First-principles data

SbVSe4 (P-6m2, #187)
functional: PBE+D3(BJ)
energy of formation: -0.3 eV per atom

RhNi5Cu2Al8 (Cmmm, #65)
functional: DFT (PBEsol)
calculated band gap: 0.0 eV

GeBiSb3Te7 (P3m1, #156)
functional: DFT (r2SCAN)
remark: doubtful: the gap is so narrow that the bands may be inverted
hole mass (harmonic mean over directions): 0.038 m_e

HfVO4 (I-4m2), started as I-4m2
functional: MACE-MPA-0 (machine-learned potential)
volume: 13 Å³ per atom

Ca2Cl3Br (P-6m2, #187)
functional: PBEsol+D3(BJ)
elastic constant C11: 26.99 GPa
elastic constant C12: 41.44 GPa
elastic constant C13: 1.58 GPa
elastic constant C33: 125.7 GPa
elastic constant C44: 3.08 GPa

zinc blende AlAs (F-43m, #216), biaxially strained by -3% in the (110) plane
functional: DFT (PBEsol)
lowest optical phonon at the zone centre (negative if imaginary): 365.4 cm⁻¹
mean electronic relative permittivity: 9.436
measured: unstrained AlAs (F-43m): electronic permittivity 8.16

BaSr2O3 (P-3m1), P-3m1 order with 17% unlike pairs
functional: DFT (PBE)
remark: doubtful: it includes the strain energy of another functional's geometry
energy of formation: -2.6 eV per atom

Sn2GeSi (R3m)
functional: DFT (PBEsol)
energy of formation: 0.2 eV per atom

KZn2BO3Cl2 (R32, #155)
functional: HSE06@PBE
calculated band gap: 5.7 eV
measured: optical gap 6.39 eV (UV absorption)

Hf3NbC4 (Pm-3m, #221), P = 8 GPa
functional: DFT (r2SCAN)
remark: doubtful
density of states at the Fermi level: 0.173 states/eV per atom

Au2PtSnO4 (P-3m1)
functional: PW91
density of states within about 0.2 eV of the Fermi level: 0.328 states/eV per atom

TiSi5C6 (P3m1), -1% uniaxial strain along [11-20]
functional: DFT (PBEsol)
energy relative to the unstrained cell: 1.443 meV/atom
uniaxial stress, positive in tension: -4.092 GPa

Pt8Bi2Te (P4/mmm, #123), P = 3 GPa
functional: DFT (PBEsol)
density of states within about 0.4 eV of the Fermi level: 0.421 states/eV per atom

MoSe2, two-dimensional crystal
functional: RPBE
remark: without LO-TO splitting
top optical phonon: 328 cm⁻¹

high-temperature Ru2Ge3
functional: DFT-LDA
volume: 15 Å³ per atom
measured: volume 14.76 Å³/atom (diffraction)

LaYAl2O6 (I-42m, #121)
functional: HSE06@PBE
calculated band gap: 5.4 eV

Ti2ZrS6 (P-3m1, #164)
functional: DFT-LDA
remark: without LO-TO splitting
top optical phonon: 376 cm⁻¹

Y3Ga2Al3N8 (P3m1, #156)
functional: DFT (PBE)
volume: 14 Å³ per atom

VCoNiSi3 (R3m, #160), +1.2% uniaxial strain parallel to [0001]
functional: DFT (r2SCAN)
mean transverse strain: -0.288 %

α-HgS, biaxially strained by -2.25% in the (10-10) plane
functional: PBEsol+D3(BJ)
remark: without LO-TO splitting
top optical phonon: 314 cm⁻¹
measured: unstrained HgS (cinnabar, P3121): highest zone-centre phonon 347.6 cm⁻¹ (powder, Raman spectroscopy)

InGaS2 (P-6m2)
functional: AM05
remark: doubtful: it includes the strain energy of another functional's geometry
energy of formation: -0.6 eV per atom

BaSrPd4P4 (C2/m, #12)
functional: PET-OMAD-S (machine-learned potential)
shear modulus (Hill average): 48.39 GPa
Young's modulus (Hill average): 126.4 GPa

Ca7MnPt2O12 (R32, #155)
functional: PBE+U
net moment: 0.2 μB per atom

BN (P-6m2, #187)
functional: HSE06@PBE
calculated band gap: 5.7 eV
measured: optical gap 6.04 eV (deep-UV cryogenic micro-photoluminescence of the exciton)